Simulation summary

* orthorhombic TiWO5 in Amm2, (100) in-plane biaxial strain of -4.5%: GGA-PBE density of states within about 0.2 eV of the Fermi level 0.104 states/eV per atom, energy relative to the unstrained cell 93.48 meV/atom, mean in-plane stress, positive in tension -27.68 GPa
* NaCl-type sodium iodide: LDA volume 30.6 Å³/atom; vs experiment: volume 33.90 Å³/atom (diffraction)
* trigonal PbSi2C2Sn in P3m1, at the lattice parameters of TiSi2C2Sn: GGA-PBEsol density of states within about 0.2 eV of the Fermi level 0.274 states/eV per atom
* GaLu3O6 in R3: MS2 (remark: doubtful: it includes the strain energy of another functional's geometry) energy of formation -3.08 eV/atom
* Mg4Sn3SiP8 in P3m1: PET-OMat-S (machine-learned potential) shear modulus (Hill average) 22.59 GPa, Young's modulus (Hill average) 59.09 GPa, elastic constant C11 82.94 GPa, elastic constant C12 44.00 GPa, elastic constant C13 27.13 GPa, elastic constant C33 99.35 GPa
* AlN, sheet, +1.6% biaxial strain in its plane: HSE ionization energy 6.12 eV
* HfSiC2 in P3m1: PET-OMat-S (machine-learned potential) elastic constant C44 16.31 GPa, Poisson's ratio (Hill average) 0.364
* BaSrZr2O6 in Fm-3m, on the lattice of BaSrRu2O6: rSCAN calculated band gap 4.09 eV
* hexagonal ordered W0.75Mo0.25S2 in P-6m2: PBE0@PBE calculated band gap 1.96 eV; vs experiment: W0.75Mo0.25S2 (alloy, P63/mmc): optical gap 1.9 eV (1 layer, reflectance contrast at room temperature)
* cubic ZrNbN2 in Fd-3m: optB86b-vdW (remark: doubtful: it includes the strain energy of another functional's geometry) energy of formation -1.56 eV/atom
* vacancy-ordered double perovskite rubidium hexabromotellurate(IV) in Fm-3m: PBE0@PBE calculated smallest direct gap 3.602 eV
* orthorhombic CsLaSi4 in Pmmm: PET-MAD-S 1.6 (machine-learned potential) energy of formation -0.32 eV/atom